{"compound": "ordered Na0.5Li0.5NbO3", "space_group": "R3, no. 146", "method": "PW91", "bulk modulus B0 [GPa]": 101}
{"compound": "(0001)-oriented t-Te surface", "system": "11.9 Å thick", "method": "GGA-PBE", "surface energy [J/m2]": 0.28}
{"compound": "Ni", "space_group": "Fm-3m, no. 225", "method": "r²SCAN", "cell volume per atom [Å3/atom]": 10.5, "experimental value": "volume 10.94 Å³/atom (diffraction)"}
{"compound": "MgMnRh4O8", "space_group": "F-43m, no. 216", "method": "r²SCAN", "remark": "doubtful: it includes the strain energy of another functional's geometry", "enthalpy of formation [eV/atom]": -1.37}
{"compound": "ordered Ta0.5Nb0.5N", "space_group": "P-6m2, no. 187", "system": "W replacing Nb (site 1 of 2), 1 out of 12", "method": "GGA-PBEsol", "lattice parameter a [Å]": 2.928, "unit-cell parameter c [Å]": 17.16, "doped-site bond distance d_avg, averaged over the 6 nearest neighbours [Å]": 2.188, "ΔV/V (per-atom volumes) [%]": -0.300}
{"compound": "NaAlSi", "space_group": "P4/nmm", "system": "Ga substituting for Al, under +0.75% of biaxial strain in the (001) plane, 1 in 8", "method": "BLYP", "DOS within ~0.4 eV of EF [states/eV per atom]": 0.149}
{"compound": "Mg2CdCl6", "space_group": "P-31m, no. 162", "method": "PBEsol+D3(BJ)", "bulk modulus B0 [GPa]": 26}
{"compound": "GeTe", "system": "(100)-oriented slab, approximately 12 Å thick, with Cd on the outermost Ge sites", "method": "DFT-LDA", "DOS within ~0.2 eV of EF [states/eV per atom]": 0.336}
{"compound": "ordered PtS0.6Se1.4", "space_group": "P3m1, no. 156", "system": "Br replacing Se (site 5 of 7), 4.76% Br substitution", "method": "r2SCAN+rVV10", "DOS within ~0.4 eV of EF [states/eV per atom]": 0.264}
{"compound": "(11-20)-oriented CoPdNi surface", "space_group": "P3m1, no. 156", "system": "5.2 Å thick", "method": "revPBE", "DOS within ~0.2 eV of EF [states/eV per atom]": 1.163, "spin polarisation near the Fermi level [%]": -78.27, "largest local magnetic moment (spin contribution) [μB]": 2.005}
{"compound": "Ga2AlPSb2", "space_group": "P3m1, no. 156", "system": "As replacing Sb (next to 1 Al and 3 Ga), 1 out of 8", "method": "r²SCAN", "lattice parameter a [Å]": 4.165, "unit-cell parameter c [Å]": 10.23, "doped-site bond distance d_avg, averaged over the 4 nearest neighbours [Å]": 2.478, "ΔV/V (per-atom volumes) [%]": -2.103}
{"compound": "(110)-oriented rock-salt ScN surface", "space_group": "Fm-3m, no. 225", "system": "16.0 Å thick", "method": "GGA-PBE", "mean nearest-neighbour distance [Å]": 2.170, "distance between the top and bottom atomic planes of the slab [Å]": 14.16, "minimum atomic pair distance r_min [Å]": 2.108}